Calculated properties

Compound  Symmetry  System  Method  Remark  Result  experimental value
rhombohedral BiSbSeTe2  R3m  two-dimensional crystal, 1L  rSCAN  doubtful  ionization potential 5.4 eV  -
hexagonal La2O3  -  (0001) face, d_slab = 6.0 Å  DFT-r2SCAN  doubtful: it includes the strain energy of another functional's geometry  surface energy 0.8 J/m²  -
A15 Cr3Si  -  aluminum at the silicon position, sublattice concentration 1/8  optB86b-vdW  doubtful: it includes the strain energy of another functional's geometry  substitution energy 1.1 eV  -
hexagonal Pd2ThH2  P6/mmm  (11-20) face, d_slab = 9.2 Å  DFT (LDA)  doubtful: it includes the strain energy of another functional's geometry  surface energy 1.4 J/m²  -
tetragonal WCu2S4  P-42m  two-dimensional crystal, 1L  optB88-vdW  -  electron affinity 4.3 eV  -
trigonal MgBrI  P3m1  two-dimensional crystal, 3L  DFT (LDA)  doubtful  electron affinity 3.1 eV  -
TaNbN2  Amm2  (100) surface, 7.4 Å film  PW91  doubtful: it includes the strain energy of another functional's geometry  surface energy 2.9 J/m²  -
cubic OsMnTi2  Fm-3m  -  DFT (LDA)  doubtful  spin polarisation near the Fermi level -21.34 %; largest spin moment on one atom 0.493 μB  -
fcc Fe  -  -  revPBE  not the ground state  net magnetic moment 1.1 μB per atom  Fe (fcc, Fm-3m): saturation moment per atom 2.5 μB (film, metastable fcc, epitaxial, high-spin, lattice constant 3.65 A)
tetragonal WO3  P4/ncc  -  DFT-PBE  -  lattice constant a 5.340 Å; lattice constant c 7.970 Å; density 6.775 g/cm³; mean distance to the nearest neighbour 1.842 Å; shortest distance between two atoms 1.769 Å  a = 5.288, c = 7.863 Å (diffraction); WO3 (P21/c): density 7.16 g/cm³ (specific gravity)
Sr2TiPbO6  P4mm  -  DFT-r2SCAN  -  volume 14 Å³ per atom  -
monoclinic PtHfS4  P2/m  two-dimensional crystal, 2L  DFT-PBEsol  -  ionization potential 6.1 eV  -
InH2F  P4/mmm  O substituting for F, 1 in 8  SevenNet-l3i5 (machine-learned potential)  -  substitution energy 3.6 eV  -
Sn6SiGe3  Pm  -  optB88-vdW  doubtful: it includes the strain energy of another functional's geometry  formation energy 0.1 eV per atom  -
Cu2O  Pn-3m  (111) surface, 7.5 Å film  DFT-PBE  -  surface energy 0.8 J/m²  -
ordered W0.5Mo0.5Se1.5S0.5  -  two-dimensional crystal  DFT-r2SCAN  doubtful  electron affinity 3.7 eV  -
triclinic GeCSi10  P1  magnesium at the silicon position (site 7 of 10), sublattice concentration 1/30  WC  doubtful: the step to a band edge, which was taken from another method's bands, may not hold here  computed gap between filled and empty levels 0.000 eV  -
trigonal TiMoS3Te  P3m1  -  r2SCAN+rVV10  -  largest spin moment on one atom 0.488 μB  -
pyrite-type ZnSe2  -  arsenic at the selenium position, sublattice concentration 1/16  DFT-PBEsol  -  substitution energy 0.7 eV  -
tetragonal Al2CoRu  P4/mmm  (110) face, d_slab = 6.2 Å  SevenNet-l3i5 (machine-learned potential)  -  surface energy 2.1 J/m²  -
tetragonal CuZr2Se4  I41/amd  neutral vacant copper site, 28 atoms per supercell  DFT-PBEsol  -  mean outward shift of the defect site's first shell of neighbours -0.052 Å; largest shift of a host atom 0.064 Å  -
trirutile Ta2MgO6  -  (001) face, d_slab = 18.4 Å  HSE06@PBE  -  electron affinity 4.1 eV  -
tetragonal ordered Sr0.5Ca0.5TiO3  I-42m  (100) face, d_slab = 5.5 Å  DFT-r2SCAN  -  ionization potential 5.8 eV  -
rhombohedral NiTiSi4  R-3m  (11-20) face, d_slab = 3.6 Å  DFT-PBE  -  work function 4.2 eV  -